DFT results

Y2HTe2 (space group P-6m2) was studied in r²SCAN+rVV10, where its calculated energy gap equals 0.23 eV.
half-Heusler BiLiMg (space group F4̄3m) was studied in r²SCAN+rVV10, where its net spin moment equals 0.00 μ_B/atom.
Lu3AlN (space group Pm-3m) was studied in r2SCAN meta-GGA, where its 300 K resistivity of 8-nm-wide square nanowires calculated with the r²SCAN functional equals 57.6 uOhm cm.
hexagonal S₂ScTl (space group P6₃/mmc) was studied in r2SCAN meta-GGA, where its electronic contribution to the dielectric constant equals 8.03.
Within r2SCAN meta-GGA, rhombohedral Ca₇MgO₂₄Ti₈ (space group R3) is found to have a net spin moment of 0.00 μ_B/atom.
Within r2SCAN meta-GGA, LiRu2Si (space group Fm-3m) is found to have a density of 8.23 g/cm³, an atomisation energy per atom of 5.05 eV per atom and a D(EF) of 0.89 per eV per atom.
orthorhombic CrH₃V (space group Cmme) was studied in r2SCAN meta-GGA, where its mean atomic volume equals 7.5 Å^3/atom.
Within r²SCAN+rVV10, from the Fermi surface, orthorhombic BrCs₃Ge₂Pt₂ (space group Cmcm) is found to have a mean intraband plasma frequency of 2.43 eV.
orthorhombic C₄N₈Sr₂Zr (space group Pmna) was studied in HSE06 hybrid DFT, where its calculated Eg^dir equals 3.67 eV.
trigonal Ga₄Ge₃PtTe₆ (space group P3̄m1) was studied in r²SCAN+rVV10, where its mean atomic volume equals 27.9 Å^3/atom.
GeH (space group P63/mmc) was studied in vdW-DF3-opt2, where its mean atomic volume equals 21.2 Å^3/atom.
orthorhombic Ge₂P₂S (space group Cmc2₁) was studied in r2SCAN meta-GGA, where its density equals 3.63 g/cm³ and its atomisation energy per atom equals 3.58 eV per atom.
tetragonal Cl₂LiNa (space group P4/mmm) was studied in r2SCAN meta-GGA, where its mean atomic volume equals 19.7 Å^3/atom.
cubic AsNiZn (space group F4̄3m) was studied in r2SCAN meta-GGA, where its electron-phonon resistivity at 300 K equals 18.9 uOhm cm.
Within DD-r²SCANH with spin-orbit coupling, rhombohedral AuPSi (space group R3m) is found to have a calculated energy gap of 1.30 eV.
Within HSE06 hybrid DFT, trigonal N₂SZr₂ (space group P3̄m1) is found to have a mean atomic volume of 14.4 Å^3/atom. Experimentally, N2SZr2 (P-3m1) has a volume of 14.43 Å³/atom (diffraction).
Within phonons alone in r²SCAN, at 300 K, CInZr₂ MAX phase is found to have a mean free path of conduction electrons at 300 K with the r2SCAN meta-GGA of 14.3 nm.
Within r2SCAN meta-GGA, tetragonal AuH₂Zr₃ (space group P4₂/mmc) is found to have a mean atomic volume of 15.0 Å^3/atom.
orthorhombic AlIrO₄ (space group Cmmm) was studied in time-dependent r²SCAN, where its main EELS peak energy (TDDFT) equals 29.5 eV.
tetragonal Cu₂Li₂Na₂Se₃ (space group I4mm) (temperature: 300) was studied in PET-MAD, anharmonic (SCPH), on a structure that the potential relaxed and DFT didn't, where its static ω_min in the supercell (SCPH, ML potential, T = 300 K) equals 17 cm^-1, its static ω of the softest cell-doubling phonon (T = 300 K, SCPH, ML potential) equals 25 cm^-1, its static-limit frequency of the softest q = 0 optical phonon (if polar) at 300 K from SCPH with a machine-learned force field equals 36 cm^-1, its lattice anharmonicity σ from SCPH calculations at 300 K with a machine-learned force field equals 0.42, its vibrational free energy F_vib at T = 300 K (SCPH, ML potential) equals -28.2 meV per atom and its temperature above which the structure is dynamically stable by SCPH with a machine-learning interatomic potential equals 0.0 K.
orthorhombic CdCsLuTe₃ (space group Cmcm) was studied in r²SCAN+rVV10, where its mean atomic volume equals 36.1 Å^3/atom. Experiment gives it a volume of 36.40 Å³/atom (293 K, diffraction).
Zn4SbTe2Br (space group I-4) was studied in r²SCAN+rVV10, where its mean atomic volume equals 28.1 Å^3/atom.
hexagonal LiSbZn was studied in HSE06, on the structure from r²SCAN+rVV10, of the electrons alone, at long wavelengths, where its birefringence Δn calculated with HSE06 equals 0.127 and its index of refraction calculated with HSE06 equals 3.692.
Within r2SCAN meta-GGA, orthorhombic HNaO (space group Pmn2₁) is found to have a mean atomic volume of 11.6 Å^3/atom. In experiments on HNaO (P21/m), the volume is 10.98 Å³/atom (diffraction).